CaAu4ZnIn2 (R-3m) by r²SCAN => volume per atom 20.5 Å³ per atom
C15H14N2O4 (C2/c) by r2SCAN+rVV10 => volume per atom 9.1 Å³ per atom
ordered ZnGa0.5Al2.5 (Cmcm) by r²SCAN => volume per atom 17.0 Å³ per atom
Lu4Ru7Ge6 (Im-3m) by r²SCAN => volume per atom 16.4 Å³ per atom; vs experiment: volume 16.45 Å³/atom (diffraction)